PBE+D3 gives a (112̄0) slab of CdInAlO₄ (R3m, rhombohedral) (thickness t = 8.4 Å) an ionisation energy of 5.75 eV. HSE06 predicts that a sheet of P2Se3 (P21/c) (3 layers) has an ionisation energy of 5.79 eV. PBE+D3 gives a (1 0 0) slab of In₂AlSb₃ (I4̄m2, tetragonal) (thickness t = 9.1 Å) an ionisation energy of 4.60 eV. PBEsol+D3(BJ) gives a (0 1 0) slab of GeSiO₄ (Cmmm, orthorhombic) (thickness t = 12.4 Å) an ionisation energy of 7.85 eV. LDA predicts that a (112̄0) slab of AgInSe₂ (P3m1, trigonal) (thickness t = 6.4 Å) has an ionisation energy of 5.45 eV. PBE+D3(BJ) predicts that a 2D sheet of BiSbSe₂Te (R3̄m, rhombohedral) (N = 2 layers) has an ionisation energy of 5.42 eV. LDA predicts that a (112̄0) slab of Ga₂AlSb₃ (P3m1, trigonal) (thickness t = 4.4 Å) has an ionisation energy of 4.97 eV. r2SCAN predicts that a (112̄0) slab of In₂S₃ (R3̄, rhombohedral) (thickness t = 6.5 Å) has an ionisation energy of 6.55 eV. HSE06@PBE predicts that a (0 0 1) slab of GeSnO₄ (P2₁/c, monoclinic) (thickness t = 7.7 Å) has an ionisation energy of 8.63 eV. HSE06@PBE gives a (1 0 0) slab of PbZnPF (P4/nmm, tetragonal) (thickness t = 4.0 Å) an ionisation energy of 4.96 eV. LDA gives a (1 1 0) slab of thortveitite (Sc₂Si₂O₇) (thickness t = 5.1 Å) an ionisation energy of 7.13 eV. HSE06@PBE predicts that a (0 1 0) slab of Al₃P₂As (Imm2, orthorhombic) (thickness t = 5.9 Å) has an ionisation energy of 5.79 eV. SCAN gives a (112̄0) slab of CsNaCl₂ (R3̄m, rhombohedral) (thickness t = 6.7 Å) an ionisation energy of 5.77 eV. LDA gives a 2D sheet of 4H-GaSe (1L) an ionisation energy of 6.01 eV. In experiments on GaSe (P-6m2), the ionisation energy is 5.4 eV (ultraviolet photoemission in ultrahigh vacuum). HSE06@PBE gives a film with its surfaces parallel to the (110) planes of AlSb (ca. 9 Å thick) an ionisation energy of 5.19 eV. PBEsol+D3(BJ) predicts that a 2D sheet of Sn₂SSe₃ (P2₁/m, monoclinic) (N = 3 layers) (remark: doubtful) has an ionisation energy of 6.12 eV. PBE+D3(BJ) gives a sheet of In2SeS (R3m) (3 layers) (remark: doubtful) an ionisation energy of 5.45 eV. r2SCAN+D4 predicts that a 2D sheet of InS (C2/m, monoclinic) (N = 5 layers) has an ionisation energy of 5.94 eV. PBEsol predicts that a (1 1 0) slab of monoclinic In₂Ge₂O₇ (thickness t = 15.7 Å) has an ionisation energy of 7.41 eV. PBE0@PBE predicts that a 2D sheet of Al₃Se₂S has an ionisation energy of 6.82 eV. PBE gives a (112̄0) slab of rhombohedral LiNbO₃ (R3c, rhombohedral) (thickness t = 10.3 Å) an ionisation energy of 7.04 eV. AM05 gives a (112̄0) slab of Cd₃Zn₂S₃Se₂ (R3m, rhombohedral) (thickness t = 6.1 Å) an ionisation energy of 5.80 eV. SCAN predicts that a 2D sheet of Ge₂SSe (P2₁/m, monoclinic) (N = 2 layers) has an ionisation energy of 4.83 eV. When Ge2SSe (alloy, Pnma) is measured, the ionisation energy is 5.6 eV (XPS). PBE gives a (112̄0) slab of Cd₅S₄Se (R3m, rhombohedral) (thickness t = 4.2 Å) an ionisation energy of 5.96 eV.